1. Pd5AuSn2 (Pbam): r²SCAN shear modulus μ 48 GPa, Young's modulus 130 GPa
2. LaAlF6 (R-3): HSE (remark: with a line 65% as strong at 452 cm⁻¹) wavenumber of the strongest Raman band above 50 cm⁻¹ at the HSE06 level 172 1/cm
3. Zr4Si5Se (Cmcm): r²SCAN elongation of the Wulff polyhedron 1.14, flatness of the equilibrium crystal shape 4.6, relative area of the most exposed facet family in the Wulff construction 70 %, Wulff-shape surface energy Σγ_hkl A_hkl/ΣA_hkl 0.61 J/m2, energy of formation for a particle 5 nanometres in size -0.755 eV per atom, sphericity Ψ of the equilibrium particle shape 0.62
4. MgPt(BO3)2 (R-3): r²SCAN K_0 165 GPa
5. Li2MgMnSc2O6 (Fddd): r²SCAN+U E_f -3.03 eV per atom
6. Co2FeSi (F-43m), (110) surface: r²SCAN work function 4.83 eV
7. Ta7Sb (Im-3m): r²SCAN volume per atom 18.2 Å³/atom
8. Ga4BiAs3 (P-43m), (100) surface: r²SCAN+rVV10 surface formation energy 0.85 J/m2
9. SrMg2Pt2 (I4/mmm): r²SCAN magnetic moment per atom 0.00 μB per atom
10. In2Si5N8 (Pmn21): r²SCAN max. atomic moment 0.10 μ_B, saturation magnetic polarisation J_s 0.00 T, lowest energy among non-FM spin configurations, referenced to FM 23 meV per magnetic atom
11. BaHfSi3O9 (P-6c2): r²SCAN ρ 4.54 g cm⁻³, E_compound − E_competing phases -20 meV/atom, cohesive energy (E_coh) 6.74 eV per atom
12. Li2LaBiTe (R-3m): r²SCAN+D4 volume per atom 30.0 Å³/atom
13. CuV2O6 (P21/c): r²SCAN, Reuss's bound at 300 K bulk modulus (Reuss bound) at 300 K calculated with r²SCAN 37.6 GPa
14. Cs2TiTe3 (Cmcm): r²SCAN+rVV10 volume per atom 41.8 Å³/atom
15. Y5IrTe4 (C2/m): r²SCAN (remark: the magnetic order is undecided) magnetic moment per atom 0.13 μB per atom
16. Ba2HoInSe5 (Cmc21): r²SCAN+rVV10 E_f -1.93 eV per atom
17. LiMgNiZn3 (R3m): HSE E_f -0.20 eV per atom
18. TeI (P-3m1): r²SCAN+D4 volume per atom 39.3 Å³/atom [experiment: TeI (P-1): volume 38.41 Å³/atom (diffraction)]
19. HfW2O6 (P21/c), (010) facet: r²SCAN surface formation energy 1.74 J/m2
20. Lu6Y4Te15 (R-3c): r²SCAN+D4 shear modulus μ 21 GPa, Young's modulus 56 GPa
21. KAgBeSiS4 (I-4): r²SCAN volume per atom 20.6 Å³/atom
22. KBa3Cu8S8 (Pm): r²SCAN ρ 5.30 g cm⁻³, E_compound − E_competing phases 16 meV/atom, cohesive energy (E_coh) 4.10 eV per atom, total DOS at the Fermi energy 0.35 per eV per atom
23. InSbO4 (P21/c): r²SCAN calculated energy gap 1.68 eV
24. Rb2MgP2S6 (Pnnm): r²SCAN r2SCAN high-frequency relative permittivity 3.80
25. KY2Zr3N6 (P-3m1): r²SCAN+rVV10 K_0 163 GPa
26. Li2InGaSi2Te2Se6 (P1): r²SCAN+rVV10 volume per atom 26.3 Å³/atom
27. Hg8Cd7PdO16 (P21/c), ISPIN = 1: HSE E_f -0.63 eV per atom
28. Ba2LuSi2O6F3 (P4/mmm): an estimate of Ce³⁺'s light (PBEsol ΔSCF and a learned potential's force constants) estimated ΔE_Stokes(Ce³⁺) 0.06 eV, estimated spectral width of each of the two luminescence bands of trivalent cerium at 300 K 100 meV
29. Cu2ZnSnTeSe3 (Cm): r²SCAN+rVV10 magnetic moment per atom 0.00 μB per atom
30. ordered Ge0.5Si0.5O2 (C2221): r²SCAN K_0 19 GPa
31. Cs4Zn3As2S2 (C2/m): HSE06+D3 volume per atom 28.6 Å³/atom
32. GdHf6TaO16 (P1): r²SCAN (remark: the magnetic order is undecided) magnetic moment per atom 0.29 μB per atom